tetragonal IrBa2O4(100) slab [I4/mmm], 4.0 Å film by DFT-HSE06 -> theoretical VBM–CBM gap 0.00 eV [measured: IrBa2O4 (I4/mmm): band gap 0.11 eV (film, 295 K, optical absorption edge)]
hexagonal SnTa4C2As [P-6m2], neutral native tantalum interstitial (Ta_i), 32-atom cell, from the pure elements by DFT-r2SCAN -> energy of formation 5.24 eV